Calculated properties

SnWTe4 in P-6m2 was studied in rev-vdW-DF2, where its density equals 7.912 g/cm3, its avg. NN distance rNN equals 2.920 Å, its length of lattice vector a equals 3.624 Å, its c-axis length equals 15.00 Å and its average distance from the Te site to its 3 nearest neighbors equals 2.920 Å. CoRuMn2Ge2 in P-6m2 was studied in PBEsol, where its density equals 9.158 g/cm3, its avg. NN distance rNN equals 2.428 Å, its length of lattice vector a equals 4.146 Å, its c-axis length equals 5.057 Å and its average distance from the Ru site to its 11 nearest neighbors equals 2.593 Å. GeSb2Te4 (GST124) in I-4m2 was studied in PBEsol, where its density equals 6.428 g/cm3, its avg. NN distance rNN equals 2.962 Å, its length of lattice vector a equals 6.002 Å, its c-axis length equals 11.86 Å and its average distance from the Sb site to its 6 nearest neighbors equals 3.012 Å. Measurements on GeSb2Te4 (stable, layered, R-3m) find a density of 6.467 g/cm³ (calculated from lattice parameters). Within rev-vdW-DF2, CrS2 (chromium disulfide) in I-42d (remark: doubtful: the cells may be in different spin or electronic states, so their differences needn't come from the stated change) is found to have a density of 3.023 g/cm3, an avg. NN distance rNN of 2.172 Å, a length of lattice vector a of 5.100 Å and a shortest interatomic distance involving Cr of 2.172 Å. MoNb2N3 in P-3m1 was studied in PBEsol, where its density equals 8.707 g/cm3, its avg. NN distance rNN equals 2.166 Å, its length of lattice vector a equals 3.085 Å, its c-axis length equals 7.491 Å and its average distance from the Mo site to its 6 nearest neighbors equals 2.171 Å. Within r2SCAN, B3N2As in Imm2 is found to have a density of 4.548 g/cm3, an avg. NN distance rNN of 1.662 Å, a length of lattice vector a of 2.856 Å, a unit-cell edge length b of 8.592 Å, a c-axis length of 4.029 Å and an average distance from the N site to its 4 nearest neighbors of 1.661 Å. Within r2SCAN, HfSnO4 in P-421m is found to have a density of 8.126 g/cm3, an avg. NN distance rNN of 2.065 Å, a length of lattice vector a of 4.792 Å, a c-axis length of 6.427 Å and an average distance from the Hf site to its 6 nearest neighbors of 2.079 Å. Within PBEsol, MnPbSTe in R3m (remark: not the ground state) is found to have a density of 7.246 g/cm3, an avg. NN distance rNN of 2.770 Å, a length of lattice vector a of 4.027 Å, a c-axis length of 20.65 Å and an average distance from the Mn site to its 6 nearest neighbors of 2.737 Å. Within PBEsol, YAl2 (yttrium dialuminide) in Fd-3m ((001) plane strained biaxially by +1.5%) is found to have a density of 3.892 g/cm3, an avg. NN distance rNN of 2.926 Å, a distance from aluminum to the closest atom in its first coordination shell of 2.774 Å, a largest Al–ligand distance in the first coordination shell of 2.802 Å and a lattice strain Δd/d0 of the (001) planes of -0.563 %. As measured, unstrained YAl2 (Fd-3m) has a density of 3.933 g/cm³ (X-ray density). Within PBEsol, PbGeSiN4 in Pm is found to have a density of 6.735 g/cm3, an avg. NN distance rNN of 1.872 Å, a length of lattice vector a of 7.778 Å, a unit-cell edge length b of 3.160 Å, a c-axis length of 8.109 Å and a lattice angle β of the conventional cell of 115.8 °. NaVO2 in C2/m was studied in PBEsol, where its density equals 4.387 g/cm3, its avg. NN distance rNN equals 2.088 Å, its length of lattice vector a equals 5.070 Å, its unit-cell edge length b equals 2.904 Å, its c-axis length equals 5.712 Å and its lattice angle β of the conventional cell equals 107.5 °. Measurements on it find a = 5.176, b = 3.008, c = 5.634 Å (powder, 91.5 K, diffraction, on the paper's own axes). gamma-cobalt orthosilicate (uniaxial strain ε = +1% along [001]) was studied in PBE, where its density equals 5.120 g/cm3, its avg. NN distance rNN equals 1.787 Å, its distance from cobalt to the closest atom in its first coordination shell equals 2.095 Å, its largest Co–ligand distance in the first coordination shell equals 2.121 Å and its average transverse strain equals -0.311 %. As measured, unstrained Co2SiO4 (γ (spinel), Fd-3m) has a density of 5.173 g/cm³ (296 K, X-ray diffraction). AlSb (aluminum antimonide) in F-43m was studied in PBE, where its density equals 4.101 g/cm3, its avg. NN distance rNN equals 2.694 Å, its length of lattice vector a equals 6.222 Å and its average distance from the Al site to its 4 nearest neighbors equals 2.694 Å. In the lab, AlSb (F-43m) shows a density of 4.2775 g/cm³ (zinc blende, 300 K, X-ray density) and a = 6.09 Å (cF8). cubic barium titanate in Pm-3m was studied in PBE, where its density equals 5.964 g/cm3, its avg. NN distance rNN equals 2.176 Å, its length of lattice vector a equals 4.019 Å and its average distance from the Ba site to its 12 nearest neighbors equals 2.842 Å. When BaTiO3 (Pm-3m) is measured, the density is 6 g/cm³ (cubic perovskite) and a = 4 Å (cubic perovskite, high-temperature paraelectric phase). Within rVV10, B6N5As in R32 is found to have a density of 2.669 g/cm3, an avg. NN distance rNN of 1.518 Å, a length of lattice vector a of 4.632 Å, a c-axis length of 21.08 Å and an average distance from the As site to its 3 nearest neighbors of 1.820 Å. Sn2SrO3 in P21/m was studied in PBEsol, where its density equals 6.047 g/cm3, its avg. NN distance rNN equals 2.145 Å, its length of lattice vector a equals 5.702 Å, its unit-cell edge length b equals 4.334 Å, its c-axis length equals 8.550 Å and its lattice angle β of the conventional cell equals 104.2 °. PbGePAs in R3m was studied in rev-vdW-DF2, where its density equals 6.519 g/cm3, its avg. NN distance rNN equals 2.515 Å, its length of lattice vector a equals 3.516 Å, its c-axis length equals 27.54 Å and its average distance from the Ge site to its 4 nearest neighbors equals 2.363 Å. Within PBEsol, ordered Sn0.5Si0.5O2 in Pnc2 is found to have a density of 5.951 g/cm3, an avg. NN distance rNN of 1.793 Å, a length of lattice vector a of 4.872 Å, a unit-cell edge length b of 4.470 Å, a c-axis length of 5.402 Å and an average distance from the Si site to its 6 nearest neighbors of 1.844 Å. W6IrPt in P4/mmm was studied in PBEsol, where its density equals 20.18 g/cm3, its avg. NN distance rNN equals 2.782 Å, its length of lattice vector a equals 3.943 Å, its c-axis length equals 7.885 Å and its average distance from the Ir site to its 12 nearest neighbors equals 2.783 Å. Within PBE, Cu2Ni in I4/mmm is found to have a density of 8.909 g/cm3, an avg. NN distance rNN of 2.517 Å, a length of lattice vector a of 2.539 Å, a c-axis length of 10.74 Å and an average distance from the Ni site to its 12 nearest neighbors of 2.525 Å. ordered Ga0.25Al0.75N in P-43m ((001) plane strained biaxially by -0.8%) was studied in PBEsol, where its density equals 4.041 g/cm3, its avg. NN distance rNN equals 1.897 Å, its distance from aluminum to the closest atom in its first coordination shell equals 1.890 Å, its largest Al–ligand distance in the first coordination shell equals 1.891 Å and its lattice strain Δd/d0 of the (001) planes equals 0.862 %. HfSe2 (hafnium diselenide) in P42/nmc was studied in PBE, where its density equals 7.734 g/cm3, its avg. NN distance rNN equals 2.681 Å, its length of lattice vector a equals 4.621 Å, its c-axis length equals 6.765 Å and its average distance from the Se site to its 2 nearest neighbors equals 2.681 Å. In experiments on HfSe2 (P-3m1), the density is 7.46 g/cm³. Within PBE, PbCo2CO in Fmmm is found to have a density of 7.550 g/cm3, an avg. NN distance rNN of 2.027 Å, a length of lattice vector a of 8.248 Å, a unit-cell edge length b of 8.641 Å, a c-axis length of 8.716 Å and an average distance from the Pb site to its 16 nearest neighbors of 3.121 Å. Within r2SCAN, ordered Cs0.5Li1.5S in P-3m1 is found to have a density of 1.851 g/cm3, an avg. NN distance rNN of 2.497 Å, a length of lattice vector a of 5.886 Å, a c-axis length of 6.512 Å and an average distance from the Li site to its 2 nearest neighbors of 2.225 Å.